Computed values

When Ba₂ZnSeO₆ (Fm-3m, #225) (ε_[001] = +1.2%, uniaxial) is calculated with DFT (r2SCAN), the average volume per atom is 12.7 Å^3/atom.
We ran r2SCAN-L on Sr₄CaZn (P4/mmm, #123) and found that its average volume per atom is 43.5 Å^3/atom.
When Co2Pd2Ni (I4mm) is calculated with DFT (r2SCAN), the average volume per atom is 12.5 Å^3/atom.
We ran DFT (PBEsol) on WCo₅ (Cmmm, #65) (biaxially strained by +1.2% in the (001) plane) and found that its average volume per atom is 11.0 Å^3/atom.
When Mg2Co2Ga3 (C2/m) (-1% biaxial strain in the (001) plane) is calculated with PET-OMat-S (machine-learned potential), the average volume per atom is 15.5 Å^3/atom.
We ran SevenNet-l3i5+D3(BJ) (machine-learned potential) on SbIn₃Se₆ (P2₁/m, #11) and found that its average volume per atom is 26.2 Å^3/atom.
When WCo₅Pd₂ (Fmmm, #69) is calculated with MACE-MPA-0 (machine-learned potential), the average volume per atom is 12.6 Å^3/atom.
We ran HSE06+D3 on chlorogermane (Cmc2₁, #36) and found that its average volume per atom is 17.0 Å^3/atom.
When Co₆NiGe₄ (P3m1, #156) is calculated with DFT (PBEsol), the average volume per atom is 11.8 Å^3/atom.
We ran DFT (LDA) on C₃H₅N₃O₈ (Cmc2₁, #36) and found that its average volume per atom is 9.2 Å^3/atom. In the lab, C3H5N3O8 (Cmc21) shows a volume of 10.48 Å³/atom (293 K, diffraction).
We ran DFT (PBEsol) on WPt5 (P4/mmm) (at 8 GPa) and found that its average volume per atom is 14.7 Å^3/atom.
When Sr₂LuRuO₆ (P4/mmm, #123) is calculated with DFT (r2SCAN) (remark: not the ground state), the average volume per atom is 13.8 Å^3/atom. In the lab, Sr2LuRuO6 (P21/c) shows a volume of 13.36 Å³/atom (diffraction).